Task: estimate the HSE06 result for CuPd (space group P3m1) (at the lattice parameters of RhPd).
Answer: mean density of states in a window of roughly ±0.2 eV centred on EF 0.419 states/eV per atom and average electron speed at the Fermi level 7.440 10⁵ m/s

Q: What does SevenNet-0 (machine-learned potential) give for PdGe (space group P213) (remark: without LO-TO splitting)?
A: The highest phonon wavenumber at q = 0 (without LO–TO splitting) is 228 cm-1.

Task: estimate the PBEsol result for YLuZnIn (space group I-4m2).
Answer: atomic volume 23 Å³/atom

Q: What does r2SCAN give for Sn2TaNbO7 (space group Cm) (+3% axial strain along [001] at fixed cross-section)?
A: The static relative permittivity is 29.

Task: estimate the mBEEF result for MnCo2Sn (space group Fm-3m) (applied [110]–[001] shear of +1.12%).
Answer: mean density of states in a window of roughly ±0.2 eV centred on EF 0.529 states/eV per atom, average electron speed at the Fermi level 4.232 10⁵ m/s, near-EF spin polarization 0.36 % and max. atomic spin moment ms 3.525 Bohr magnetons
When unstrained MnCo2Sn (L2_1, Fm-3m) is measured, the ordered moment is 3.6 μB (for Mn).

Q: What does rev-vdW-DF2 give for AlB4N4P (space group R3m) (applied [11-20]–[1-100] shear of +1.2%)?
A: The mean density of states in a window of roughly ±0.2 eV centred on EF is 0.024 states/eV per atom.

Task: estimate the PBEsol result for ScPt2Sn (space group P63/mmc).
Answer: atomic volume 18 Å³/atom
Experimentally, ScPt2Sn (Fm-3m) has a volume of 17.28 Å³/atom (diffraction).

Task: estimate the vdW-DF-cx result for K2PdF3Br (space group Amm2).
Answer: atomic volume 20 Å³/atom